DFT results

We ran DFT (PBEsol) on orthorhombic SrZnGa (space group Imm2) (remark: without LO-TO splitting) and found that its top zone-centre optical mode is 174 cm-1.

When the (110) surface of MgPd5Al4 (space group P4/mmm) (4.3 Å film) is calculated with rev-vdW-DF2 (remark: doubtful: it includes the strain energy of another functional's geometry), the surface energy σ is 1.43 J/m^2.

When the (100) surface of AuAg2In (space group I-4m2) (6.3 Å film) is calculated with HISS, the calculated bandgap is 0.00 eV.

When orthorhombic TaPd₂ (space group Immm) is calculated with TM, the average DOS within approximately ±0.4 eV of the Fermi level is 0.592 states/eV per atom.

When Y4Co4InGa (space group C2) is calculated with r2SCAN meta-GGA, the average DOS within approximately ±0.4 eV of the Fermi level is 0.810 states/eV per atom, the spin polarization P close to the Fermi level is -26.28 %, the G_VRH is 35.45 GPa, the Hill-averaged Young's modulus is 92.68 GPa, the maximum atom-resolved spin moment is 1.011 μ_B and the Y₂Co₂Ga–Y₂Co₂In mixing energy (C2/c endmembers as reference) is 6.082 meV per atom.

When the (001) surface of orthorhombic KCuS (space group Pnma) (12.4 Å thick film) is calculated with DFT (PBEsol), the surface energy σ is 0.36 J/m^2.

We ran r2SCAN meta-GGA on the (101) surface of tetragonal Ta₅Rh₄Pt (space group P4/mmm) (8.4 Å thick film) and found that its average nearest-neighbor distance ⟨d_NN⟩ is 2.678 Å, its film thickness t from the outermost nuclear positions is 7.663 Å and its minimum atomic pair distance r_min is 2.602 Å.

When the (100) surface of tetragonal ZrRhAg₂ (space group I4/mmm) (3.8 Å thick film) is calculated with HSEsol, the workfunction is 4.07 eV.

When the Cl_O defect (2-fold site) in orthorhombic PdHgRh₂O₆ (space group Cmmm) (1 of 18 replaced) is calculated with DFT (PBEsol), the average DOS within approximately ±0.4 eV of the Fermi level is 0.604 states/eV per atom.

We ran HSE06 hybrid DFT on the V_Pt⁰ defect in tetragonal Zr₃Pt₄Sb₄ (space group I-42m) (33-site supercell, all Δμ = 0 relative to the elemental phases) (remark: doubtful: it includes the strain energy of another functional's geometry) and found that its E_form is 2.85 eV.

When the (010) surface of ZnTiN2 (space group Pna21) (9.7 Å film) is calculated with HSE06 hybrid DFT, the ionization potential (IP) is 5.11 eV.

We ran r2SCAN meta-GGA on a neutral Ru-on-Al antisite in RuCoAl (space group F-43m) (24-atom cell) and found that its mean radial displacement of the defect's first coordination shell (positive outward) is -0.054 Å and its maximum displacement of a host atom from its unrelaxed position is 0.065 Å.

We ran r²SCAN+D3(BJ) on monoclinic Ta₂Te₃ (space group C2/m) and found that its unit-cell edge length a is 14.60 Å, its lattice parameter b is 3.514 Å, its c lattice constant is 12.24 Å, its density is 9.415 g/cm³, its average nearest-neighbor distance ⟨d_NN⟩ is 2.797 Å and its ∠(a, c) of the conventional cell is 123.2 degrees. Experimentally, Ta2Te3 (C2/m) has b = 3.5, c = 12.237 Å (powder, Guinier X-ray diffraction, on the paper's own axes).

When the (100) surface of YPt2Si (space group Pnma) (7.3 Å film) is calculated with DFT (PBEsol), the average DOS within approximately ±0.2 eV of the Fermi level is 0.729 states/eV per atom.

When rhombohedral NbAu₂Ag (space group R3m) is calculated with r2SCAN meta-GGA, the average DOS within approximately ±0.2 eV of the Fermi level is 0.560 states/eV per atom and the ⟨v_F⟩ is 5.718 10⁵ m/s.

When a (100) surface slab of PdCu₃ (approximately 7 Å thick, with Cd on the outermost Cu sites) is calculated with r2SCAN meta-GGA, the average DOS within approximately ±0.2 eV of the Fermi level is 0.372 states/eV per atom.